Calculations on InGaAlP3 (No. 156) with r²SCAN (remark: without LO-TO splitting) yield a highest optical phonon frequency at Γ of 439 1/cm. Calculations on NaLaRu2O6 (P4/mmm) with SevenNet-l3i5 (machine-learned potential) (remark: without LO-TO splitting) yield a highest optical phonon frequency at Γ of 637 1/cm. Calculations on CaPd5 (No. 191) with LDA (remark: without LO-TO splitting) yield a highest optical phonon frequency at Γ of 294 1/cm. With LDA, we obtain for hexagonal GeO2 (remark: without LO-TO splitting) a highest optical phonon frequency at Γ of 914 1/cm. In experiments on GeO2 (P3121), the highest zone-centre phonon is 960 cm⁻¹ (Raman). Calculations on ScAlO3 (No. 161) with PBEsol (remark: without LO-TO splitting) yield a highest optical phonon frequency at Γ of 700 1/cm. With PET-OMAD-S (machine-learned potential), we obtain for LuGaSn (Imma) (remark: without LO-TO splitting) a highest optical phonon frequency at Γ of 241 1/cm. Calculations on CuSnO3 (C2/m) with SevenNet-l3i5 (machine-learned potential) (remark: without LO-TO splitting) yield a highest optical phonon frequency at Γ of 608 1/cm. With BLYP, we obtain for LiAuSe (No. 194) (lattice fixed to that of LiAuTe) (remark: doubtful: it relaxed to a cell whose proportions differ from the given one's by over 8%; without LO-TO splitting) a highest optical phonon frequency at Γ of 67 1/cm.